Simulation summary

Compound, Space group, Case, Functional, Remark, V/N [Å³/atom], measured
C1 O1 Te1, R3m, -, rVV10, -, 26.2, -
Cu4 P2 Sc1, P42/mnm, -, PET-OMat-S (machine-learned potential), -, 13.4, -
Mo1 O5 P1, C2/c, pressure: 2 GPa, PBEsol, -, 12.0, "Mo1 O5 P1 (Cc) at ambient pressure: volume 12.23 Å³/atom (300 K, diffraction)"
laitakarite (Bi4Se3), R-3m, under uniaxial strain of -1.2% in the [11-20] direction, HSE06+D3(BJ), -, 28.6, unstrained Bi4Se3 (R-3m): volume 30.08 Å³/atom (diffraction)
Ta3 Ti2 W3, Immm, -, HISS, -, 16.8, -
Cr1 Fe1 Ir2, Pmmm, -, r²SCAN, doubtful: it relaxed to a cell whose proportions differ from the given one's by over 8%, 13.5, -
Bi1 Ir1 Ti6, Pm-3, pressure: 6 GPa, PBEsol, -, 15.8, -
CsK2TlCl4, P2/m, +1.5% biaxial strain in the (010) plane, LDA, -, 31.2, -
C38H22, P21/c, -, PET-MAD-S 1.6+D3(BJ) (machine-learned potential), -, 10.4, "volume 10.64 Å³/atom (173 K, diffraction)"
As3 S2 Te2, C2/m, -, PET-MAD-S 1.6 (machine-learned potential), -, 26.2, -
Cr1 Pb4 S2 Te3, I4mm, -, PET-OMat-S (machine-learned potential), -, 30.3, -
orthorhombic SiS2, Ibam, +1% uniaxial strain along [001], r2SCAN+D3(BJ), -, 24.3, unstrained SiS2 (Ibam): volume 24.65 Å³/atom (diffraction)
HgMg4S5, I-4, +4.5% uniaxial strain along [110], HSE06, -, 23.5, -
C1 Cu2 Ta2, R-3m, -, r2SCAN+SOC, -, 13.5, -
SrGe2Te3, P-3m1, -, rVV10+SOC, -, 31.6, -
Al4 Pt2 Ti1 W1, Pmm2, -1% (001) biaxial strain, EAM (force field), doubtful: it relaxed to a cell whose proportions differ from the given one's by over 8%, 16.2, -